Computed values

r²SCAN+rVV10 predicts that Zr5Te6 (space group P-3m1, #164) (300 K) (remark: metallic, and in good metals electrons carry most of the heat; the lattice part leaves out scattering by electrons, so may be too high) has a lattice thermal conductivity of 1.4 W/(m K), an isotopically pure lattice thermal conductivity of 1.4 W/(m K), a lattice thermal conductivity in 100 nm grains of 1.0 W/(m K), a lattice thermal diffusivity of 0.89 mm²/s, an isochoric heat capacity of 1.54 MJ/(m³ K) and a heat capacity weighted anharmonic linewidth percent of frequency of 2.5. r²SCAN+rVV10 gives Sn2Sb2Te4S (space group P-3m1) an energy above hull of 29 meV/atom, a cohesive energy of 3.07 eV/atom, a density of 6.17 g/cm³ and a formation energy with spin-orbit coupling of -0.213 eV/atom. r²SCAN+rVV10 gives SbAs2P (space group Pm, #6) (300 K) a median free path (heat carriers) of 27 nm, a median speed (heat carriers) of 1.8 km/s and a median lifetime (heat carriers) of 14 ps. r2SCAN predicts that Sr4Nb2O9 (space group P63/m, #176) has a static dielectric constant of 17.6. r2SCAN gives Ti7TaN8 (space group Fm-3m, #225) a phonon-limited resistivity at 300 K of 21.0 μΩ cm. r2SCAN predicts that SrAuScS3 (space group P21/m, #11) has a rms displacement at 298 K (Sc, a) of 0.089 Å, a rms displacement at 298 K (Sc, b) of 0.083 Å, a rms displacement at 298 K (Sc, c) of 0.104 Å, a rms displacement at 298 K (S, a) of 0.094 Å, a rms displacement at 298 K (S, b) of 0.084 Å and a rms displacement at 298 K (S, c) of 0.108 Å. r²SCAN+rVV10 gives defect chalcopyrite cadmium indium telluride (300 K) a lattice thermal conductivity of 2.7 W/(m K), an isotopically pure lattice thermal conductivity of 2.7 W/(m K), a lattice thermal conductivity in 100 nm grains of 1.6 W/(m K), a lattice thermal diffusivity of 2.3 mm²/s, an isochoric heat capacity of 1.14 MJ/(m³ K) and a heat capacity weighted anharmonic linewidth percent of frequency of 1.2. In experiments on it, the thermal conductivity is 1.2 W/(m K) (300 K). r²SCAN+U predicts that MnFeTi2O6 (space group P1, #1) has a rms displacement at 298 K (Mn, a) of 0.076 Å, a rms displacement at 298 K (Mn, b) of 0.078 Å, a rms displacement at 298 K (Mn, c) of 0.077 Å, a rms displacement at 298 K (Fe, a) of 0.074 Å, a rms displacement at 298 K (Fe, b) of 0.074 Å and a rms displacement at 298 K (Fe, c) of 0.074 Å. r²SCAN with spin–orbit coupling predicts that holes in MgAl2S4 (space group R-3m) has a Seebeck coefficient at 300 K (doping 1e+18 per cm³) of 635 μV/K, a Seebeck coefficient at 300 K (doping 1e+19 per cm³) of 438 μV/K, a Seebeck coefficient at 300 K (doping 1e+20 per cm³) of 253 μV/K and a Seebeck coefficient at 300 K (doping 1e+21 per cm³) of 83 μV/K. HSE06 gives KLiMn2Si4O12 (space group C2/m) an electronic permittivity of 2.83, a refractive index of 1.68, a birefringence of 0.151, a reflectance below the gap of 0.065 and an electronic polarisability of 21.4 Å³ per formula unit. Measurements on it find a refractive index of 1.785 (norrishite 1M, single crystal, at 589 nm, greatest principal value). r²SCAN and r²SCAN+rVV10 predicts that YAlTe3 (space group Ama2, #40) has a largest Pockels coefficient of 3.40 pm/V, a largest n3r of 67.5 pm/V and a largest n3r over the permittivity along the field of 5.64 pm/V. HSE06 with spin–orbit coupling predicts that holes in C7H2Ag2O6 (space group C2/c, #15) has a Seebeck coefficient at 300 K (doping 1e+18 per cm³) of 592 μV/K, a Seebeck coefficient at 300 K (doping 1e+19 per cm³) of 394 μV/K, a Seebeck coefficient at 300 K (doping 1e+20 per cm³) of 203 μV/K and a Seebeck coefficient at 300 K (doping 1e+21 per cm³) of 63 μV/K.